Ti5Sn in Cmmm by SOGGA11 → atomic volume 18.8 Å³ per atom
half-Heusler LuNiSb in F4̄3m by PBEsol → atomic volume 19.6 Å³ per atom; vs measured: volume = 20.04 Å³/atom (diffraction)
Ruddlesden–Popper Sr3Ti2O7 in I4/mmm, -0.75% biaxial strain in the (100) plane by PBEsol → atomic volume 12.6 Å³ per atom; vs measured: unstrained Sr3Ti2O7 (I4/mmm): volume = 12.92 Å³/atom (diffraction)
AuVS₂ in R3̄m, at 15 GPa by WC → atomic volume 14.7 Å³ per atom; vs measured: AuVS2 (P63/mmc) at ambient pressure: volume = 16.49 Å³/atom (diffraction)
WMo2O8 in P-3m1, +1% biaxial strain in the (001) plane by rev-vdW-DF2 → atomic volume 15.6 Å³ per atom
In3AlN3As in Pm, -2.4% biaxial strain in the (100) plane by PET-OMat-S+D3(BJ) (machine-learned potential) → atomic volume 16.4 Å³ per atom
SnSi₅C₆ in P4̄m2 by GFN1-xTB (tight binding) → atomic volume 11.6 Å³ per atom
TiFe2In in P4/mmm by LDA → atomic volume 13.0 Å³ per atom